DFT results

1. GeSi4C4Sn (P3m1), +2% biaxial strain in the (10-10) plane: r²SCAN electronic DOS in a window of about ±0.2 eV centered on the Fermi energy 0.111 states/eV per atom, mean biaxial stress (tension positive) 6.744 GPa
2. In2GaAlP4 (Cm), -3% biaxial strain in the (001) plane, other dimensions held: GGA-PBEsol (remark: without LO-TO splitting) maximum zone-center phonon frequency (no LO-TO splitting) 465 1/cm
3. HfZrVN3 (P3m1, no. 156), +6.75% shear, axes [11-20] and [0001]: GGA-PBE (remark: doubtful) electronic DOS in a window of about ±0.2 eV centered on the Fermi energy 0.526 states/eV per atom, E_strain 28.34 meV atom⁻¹, shear stress σs 12.27 GPa
4. Ba2PbTiO6 (Fm-3m): r²SCAN average electron effective mass 0.36 m₀
5. CaHfAs2 (R-3m): GGA-PBEsol volume per atom 22.0 Å³ per atom
6. theta-alumina, -1% uniaxial deformation along [001]: GGA-PBE hole effective mass mh* harmonically averaged over directions 3.917 m₀, E_strain 0.840 meV atom⁻¹, uniaxial stress (tension positive) -2.745 GPa
7. KGaSSe, 2D sheet: GGA-PBE (remark: doubtful) workfunction 7.17 eV
8. LiSbSe2, 2D sheet: MACE-MPA-0+D3(BJ) (machine-learned potential) (remark: without LO-TO splitting) maximum zone-center phonon frequency (no LO-TO splitting) 256 1/cm
9. GeTiO4 (P312, no. 149), at the lattice parameters of GeSiO4: GGA-PBEsol average electron effective mass 2.18 m₀
10. KLaHf2Se6 (P4/mmm, no. 123): r²SCAN stiffness matrix element C44 -16.08 GPa
11. Ga2AlAs3 (Imm2, no. 44), +2% biaxial (001) strain at constant perpendicular cell length: GFN1-xTB (tight binding) minimum optical phonon frequency ω_min at the Γ point (imaginary modes negative) 64.32 1/cm
12. Ba2ZnSb2 (Ibam, no. 72), +1% biaxial (001) strain at constant perpendicular cell length: GGA-PBE E_strain 1.947 meV atom⁻¹, mean biaxial stress (tension positive) 0.840 GPa
13. Si3As4 (P-43m, no. 215): r²SCAN+SOC theoretical Eg (direct) 0.709 eV
14. Cd2ZnTe3 (P6_3mc, no. 186): r²SCAN theoretical electronic band gap 1.09 eV
15. LaGa6 (Pm-3m): GGA-PBEsol volume per atom 28.1 Å³ per atom
16. TiSiO4 (titanium orthosilicate) (F-43m, no. 216): PBE+U volume per atom 21.0 Å³ per atom
17. zinc-blende gallium nitride: GGA-PBEsol theoretical Eg (direct) 1.483 eV; vs expt.: band gap = 3.3 eV (cubic)
18. TaGe (F-43m): GGA-PBE (remark: doubtful: the cell is unstable against strain in DFT) stiffness matrix element C11 98.22 GPa, stiffness matrix element C12 84.74 GPa, stiffness matrix element C44 -11.30 GPa
19. beta-germanium telluride: optB88-vdW volume per atom 27.4 Å³ per atom; vs expt.: volume = 27.27 Å³/atom (diffraction)
20. Al3As2Sb (P3m1, no. 156), -4.5% biaxial (11-20) strain at constant perpendicular cell length: GGA-PBE (remark: without LO-TO splitting) maximum zone-center phonon frequency (no LO-TO splitting) 400 1/cm
21. 2H-cadmium iodide: r²SCAN+rVV10 bulk modulus B0 19 GPa; vs expt.: bulk modulus = 18.04 GPa (CdI2 type, 298 K, isothermal, Hill average from single-crystal constants, Brillouin scattering)
22. LuScO3 (lutetium scandate) (C2/m, no. 12): WC (remark: doubtful: it includes the strain energy of another functional's geometry) E_form -3.52 eV per atom
23. ZrHf2SSe5 (P3m1, no. 156), +1% uniaxial deformation along [0001]: optB86b-vdW theoretical electronic band gap 0.33 eV
24. GeVCSn (R3m, no. 160), external pressure of 8 GPa: rev-vdW-DF2 change in cell volume -9.501 %
25. Pb3ZrTi2O9 (P4mm, no. 99): AM05 theoretical Eg (direct) 2.039 eV
26. Y2Sc3N5 (R-3m, no. 166), (0001) plane strained biaxially by +1%: LDA E_strain 3.239 meV atom⁻¹, mean biaxial stress (tension positive) 4.358 GPa
27. wurtzite cadmium selenide (P6_3mc, no. 186): LDA volume per atom 27.6 Å³ per atom; vs expt.: volume = 28.05 Å³/atom (diffraction)
28. Ge2SbAlTe5 (P3m1, no. 156), P3m1 configuration, 30% heteroatomic pairs: PET-MAD-S 1.6 (machine-learned potential) (remark: doubtful: it includes the strain energy of another functional's geometry) energy measured from that of the P3m1 ordering with an unlike-pair fraction of 20% 0.702 meV atom⁻¹
29. ordered ZnSe0.75Te0.25 (Cm, no. 8): LDA E_form -0.60 eV per atom
30. ordered CdSe0.75S0.25 (Pm-3m, no. 221), (001) plane strained biaxially by +2%: RPBE (remark: doubtful) electronic DOS in a window of about ±0.2 eV centered on the Fermi energy 0.123 states/eV per atom
31. NbMo3S8 (Imm2, no. 44), (001) plane strained biaxially by -0.5%: PBE+D3(BJ) theoretical electronic band gap 0.00 eV
32. LiAgIn2 (F-43m, no. 216): PET-MAD-S 1.6 (machine-learned potential) (remark: without LO-TO splitting) maximum zone-center phonon frequency (no LO-TO splitting) 234 1/cm